Simulation summary

Within MS-PBEl, TiZrVTe6 in Cm (+1.6% biaxial strain in the (001) plane) is found to have a DOS within ~0.2 eV of E_F of 0.299 states/eV per atom, a spin polarization P close to the Fermi level of 27.34 % and a maximum local spin moment of 1.754 Bohr magnetons.

Within hybrid DFT (HSE06), Be1 Cd2 Se1 Te2 in #8 is found to have a calculated bandgap energy of 1.65 eV.

Mo3Pt3Co2 in Pmm2 was studied in DFT-PBEsol, where its net magnetization equals 0.36 Bohr magnetons per atom.

Ga2 La1 Mg5 in #71 was studied in DFT-PBEsol, where its DOS within ~0.2 eV of E_F equals 0.405 states/eV per atom.

Within DFT-PBEsol, SrCuMnGe2 in I-4m2 is found to have an a-axis lattice constant of 4.209 Å, a cell parameter along the c axis of 10.44 Å, a ρ_calc of 6.309 g/cm3, an average nearest-neighbor distance of 2.622 Å, a distance from manganese to the closest atom in its first coordination shell of 2.463 Å and a longest Mn bond length in the first coordination shell of 2.463 Å.

Within optPBE-vdW, TiAl5TaRe2 in Cm (remark: doubtful: it includes the strain energy of another functional's geometry) is found to have an E_f of -0.24 eV atom⁻¹.

Within TM, Fe1 Hf1 Ru1 Ti1 in #99 is found to have a DOS within ~0.2 eV of E_F of 0.278 states/eV per atom.

Measurements on Cr2Se3 (R-3) find an ordered moment of 2.6 μB (for Cr, 6.5 K, quoted from the magnetic structure study of Adachi et al.). Within DFT (r2SCAN), rhombohedral chromium(III) selenide is found to have a DOS within ~0.2 eV of E_F of 0.078 states/eV per atom, a spin polarization P close to the Fermi level of 91.09 % and a maximum local spin moment of 3.161 Bohr magnetons.

Within DFT-PBEsol, InGaAl5Sb7 in R3m (remark: without LO-TO splitting) is found to have a maximum zone-center phonon frequency (no LO-TO splitting) of 324 cm-1.

Within MVS, PdIn in Pm-3m is found to have a DOS within ~0.2 eV of E_F of 0.303 states/eV per atom and an average band velocity magnitude at E_F of 11.35 10⁵ m/s.

Within HLE17, Mg1 O5 V2 in #63 is found to have a net magnetization of 0.25 Bohr magnetons per atom.

Within DFT (LDA), Mg2 Pb5 S5 Se2 in #8 is found to have a calculated smallest direct gap of 0.698 eV.

Within DFT-PBEsol, Co1 Mn1 S3 in #11 is found to have a volume per atom of 14.4 Å3/atom.

Br1 Cl3 Sn1 in #31 (pressure: 1 GPa) was studied in rev-vdW-DF2, where its directional harmonic mean hole mass ⟨1/m_h*⟩⁻¹ equals 1.645 m_0.

Within PBEsol+DMFT, Br4 Cr1 Li2 in #12 ((010)-plane biaxial strain: +1.6%) is found to have a largest local d moment surviving at long times in the paramagnet of 3.994 Bohr magnetons and a highest instantaneous on-site magnetic moment of the d electrons of 4.050 Bohr magnetons.

Fe7 Mn1 in #139 (under +1.8% shear between [100] and [001]) was studied in MEAM (force field), where its elastic strain energy equals 1.378 meV per atom and its shear stress τ equals 2.083 GPa.